Computed values

Formula	Space group	Functional	Remark	Highest-frequency Γ mode without LO–TO splitting [cm⁻¹]	experimental value
Ga₂SrAs₂O₇	R32	r²SCAN	without LO-TO splitting	958	-
ZnC2O4N4H6	Pc	r2SCAN+rVV10	without LO-TO splitting	3479	-
VNbO₅	Pnma	r²SCAN	has imaginary modes; without LO-TO splitting	1046	-
Nb₂Y₅O₁₂	C2/m	r²SCAN	without LO-TO splitting	759	-
MgSi₁₆O₃₂	P2/m	r²SCAN	without LO-TO splitting	1257	-
ZnPtIrO6	P-31c	r²SCAN	without LO-TO splitting	675	-
Co(N2H5)2(SO4)2	P-1	r2SCAN+U+rVV10	without LO-TO splitting	3448	-
BiCu₃O₈Se₂Cl	Pmmn	r2SCAN+rVV10	without LO-TO splitting	835	-
EuKPO₄	Pnma	r²SCAN	has imaginary modes; without LO-TO splitting	1082	-
MnLaBaN₄	P2₁/m	r²SCAN	without LO-TO splitting	901	-
RuSi	C2/m	r²SCAN	without LO-TO splitting	373	-
AlCoMnTa	F4̄3m	r²SCAN	without LO-TO splitting	343	-
HfZnO₃	R3̄c	r²SCAN	has imaginary modes; without LO-TO splitting	752	-
UAgBa₃S₆	R3̄c	r2SCAN+rVV10	without LO-TO splitting	355	-
BaLaBiNiO6	P1	r2SCAN+U	without LO-TO splitting	595	-
FeCuSr₂O₃S	P4/nmm	r²SCAN	without LO-TO splitting	628	-
CuP₃O₈	C2/m	r²SCAN	has imaginary modes; without LO-TO splitting	1320	-
ZrCaO₃	P4/mbm	r²SCAN	has imaginary modes; without LO-TO splitting	763	-
alpha-V2O5	Pmmn	r2SCAN+rVV10	without LO-TO splitting	1036	highest zone-centre phonon 992 cm⁻¹ (Raman spectroscopy)
Rb₃AsO₄	Pnma	r²SCAN	without LO-TO splitting	819	-
CoAgS₂	R3m	r²SCAN	has imaginary modes; without LO-TO splitting	398	-
UCsCl₄	C2/c	r2SCAN+U	without LO-TO splitting	255	-
BiK₃Te₃	P2₁3	r2SCAN+rVV10	without LO-TO splitting	149	-
CuVO4	Imma	r2SCAN+rVV10	without LO-TO splitting	909	-
GaLiCl₄	P2₁/c	r²SCAN	without LO-TO splitting	410	-
InFe₂BiO₆	R3	r2SCAN+U	without LO-TO splitting	646	-
Ir₂Se₃	R3̄c	r²SCAN	without LO-TO splitting	277	-
FeBa₃Ge₅O₁₄	C2	r2SCAN+U	has imaginary modes; without LO-TO splitting	829	-
NiMg₇O₈	P4/mmm	r2SCAN+U	without LO-TO splitting	629	-
γ-Nb₄N₃	-	r²SCAN	without LO-TO splitting	606	-
AuRb₂SbS₄	Pbcm	r2SCAN+rVV10	has imaginary modes; without LO-TO splitting	422	-
RbBiTe2	R-3m	r2SCAN+rVV10	without LO-TO splitting	131	-